DFT results

Q: What does PBEsol give for Au₆In₂Sb (C2/m)?
A: The atomic volume is 19.1 Å³/atom.

Q: What does HSE06+D3 give for C₆H₁₄Cl₄CoSb₂ (P2₁/c)?
A: The atomic volume is 13.3 Å³/atom.

Task: estimate the PBEsol result for Ca₃MgC₆ (Pm).
Answer: atomic volume 15.4 Å³/atom

Experimentally, unstrained Li6UO6 (R-3m) has a volume of 11.35 Å³/atom (diffraction).
Task: estimate the PBEsol+U+SOC result for hexalithium uranate (Li₆UO₆) (R3̄m) (under biaxial strain of +2% in the (0001) plane).
Answer: atomic volume 11.8 Å³/atom

Q: What does r²SCAN+SOC give for Ti₂MoGe₆ (C222) (under biaxial strain of -0.5% in the (001) plane)?
A: The atomic volume is 15.3 Å³/atom.

Q: What does PET-OMat-S (machine-learned potential) give for In2Ga2B4AsP7 (P1) (P1 order with 26% unlike pairs)?
A: The atomic volume is 17.1 Å³/atom.

Measurements on unstrained TiAu (Pm-3m) find a volume of 17.23 Å³/atom (diffraction).
Q: What does PET-OMAD-S (machine-learned potential) give for B11 TiAu (P4/nmm) (under biaxial strain of +1.5% in the (110) plane)?
A: The atomic volume is 16.7 Å³/atom.

When GeS (Pnma) is measured, the volume is 20.48 Å³/atom (diffraction).
Task: estimate the rev-vdW-DF2 result for orthorhombic germanium(II) sulfide (Pnma).
Answer: atomic volume 20.9 Å³/atom

Q: What does PBEsol give for Cu₆Hf₂TaAs₆ (P3̄1m) (under biaxial strain of -1.5% in the (112̄0) plane)?
A: The atomic volume is 16.2 Å³/atom.

Task: estimate the r2SCAN result for YWAs₃ (P2₁/m) (under biaxial strain of -1.5% in the (001) plane).
Answer: atomic volume 29.6 Å³/atom

Q: What does PBEsol give for Fe₄Pt₃Co (C2/m)?
A: The atomic volume is 12.8 Å³/atom.

Q: What does HSE06 give for Nb₄Co₃Ni₃Cu₂ (Pm)?
A: The atomic volume is 12.7 Å³/atom.

Q: What does PBEsol give for GaAl₄As₂Sb₃ (I4̄m2) (under biaxial strain of -0.5% in the (001) plane)?
A: The atomic volume is 26.5 Å³/atom.

Task: estimate the PET-OMat-S (machine-learned potential) result for W₂FeB₂ (P4/mbm) (+1.5% uniaxial strain parallel to [001]).
Answer: atomic volume 10.6 Å³/atom

In the lab, WC (P-6m2) shows a volume of 10.38 Å³/atom (diffraction).
Q: What does PBEsol give for cubic tungsten monocarbide?
A: The atomic volume is 10.3 Å³/atom.

Task: estimate the HSE06 result for Rh₆CoNiAl₈ (I4/mmm) (under biaxial strain of +1.5% in the (001) plane).
Answer: atomic volume 13.0 Å³/atom

Q: What does MACE-MPA-0 (machine-learned potential) give for copper cadmium tin sulphide (Cu₂CdSnS₄) (Fmm2)?
A: The atomic volume is 21.8 Å³/atom.

Q: What does r2SCAN give for LaScAl₂O₆ (Imm2)?
A: The atomic volume is 10.3 Å³/atom.

Q: What does rev-vdW-DF2 give for HgGaSSe (P6₃mc)?
A: The atomic volume is 23.9 Å³/atom.

Task: estimate the r2SCAN result for SrAgO2 (P4/mmm).
Answer: atomic volume 14.9 Å³/atom

Task: estimate the PBEsol result for AgMgInTe₃ (Cm).
Answer: atomic volume 33.2 Å³/atom

Q: What does MACE-MPA-0 (machine-learned potential) give for BaCu₂P₂ (P4/nmm) (under biaxial strain of +3% in the (001) plane)?
A: The atomic volume is 19.2 Å³/atom.

Task: estimate the rev-vdW-DF2 result for zirconium pentatelluride (ZrTe₅) (Cmcm) (-1.5% uniaxial strain parallel to [001]).
Answer: atomic volume 33.3 Å³/atom

In the lab, unstrained C5H6N2O4 (P-1) shows a volume of 9.88 Å³/atom (293 K, diffraction).
Task: estimate the rVV10 result for C₅H₆N₂O₄ (P1̄) (under biaxial strain of +1% in the (010) plane).
Answer: atomic volume 9.4 Å³/atom

Task: estimate the HSEsol result for Zr3AlTe (Cmcm).
Answer: atomic volume 23.5 Å³/atom

Task: estimate the rev-vdW-DF2 result for PbSnTe2 (P-1) (P-1 order).
Answer: atomic volume 32.9 Å³/atom

Q: What does PET-OMat-S (machine-learned potential) give for zinc blende magnesium selenide (F4̄3m) (under biaxial strain of -1.5% in the (001) plane)?
A: The atomic volume is 26.7 Å³/atom.

Q: What does HSE06 give for MgHg4S5 (P63mc)?
A: The atomic volume is 25.4 Å³/atom.

In the lab, unstrained KH2PO3S (Cm) shows a volume of 14.40 Å³/atom (293 K, diffraction).
Q: What does PBEsol give for KH₂PO₃S (Cm) (under biaxial strain of +1% in the (001) plane)?
A: The atomic volume is 14.4 Å³/atom.

Q: What does PBEsol give for CeCu₃B₂ (P6/mmm)?
A: The atomic volume is 11.9 Å³/atom.

Q: What does PBEsol give for Li₂InNiF₈ (Cmmm) (at p = 6 GPa)?
A: The atomic volume is 10.3 Å³/atom.

Q: What does r2SCAN give for MgIn₂AlSn₂ (Ibam)?
A: The atomic volume is 25.1 Å³/atom.